Simulation summary

intermetallic Zr2Co2FeNi in C2/m, no. 12 was studied in HSE06 (remark: doubtful; without LO-TO splitting), where its highest-frequency Γ mode without LO–TO splitting equals 322 cm-1.

Al4NP2Sb in P-4m2, no. 115 ((110) in-plane biaxial strain of +1.6%) was studied in SOGGA (remark: without LO-TO splitting), where its highest-frequency Γ mode without LO–TO splitting equals 466 cm-1.

Within PET-MAD-S 1.6 (machine-learned potential), 1T-PdSe2 in P-3m1, no. 164 (at 20 gigapascals) (remark: without LO-TO splitting) is found to have a highest-frequency Γ mode without LO–TO splitting of 270 cm-1. When PdSe2 (orthorhombic puckered pentagonal layered, Pbca) at ambient pressure is measured, the highest zone-centre phonon is 271.5 cm⁻¹ (300 K, Raman).

Cu2GeS2Se in Imm2, no. 44 ((001) in-plane biaxial strain of +1%) was studied in MACE-MPA-0 (machine-learned potential) (remark: without LO-TO splitting), where its highest-frequency Γ mode without LO–TO splitting equals 322 cm-1.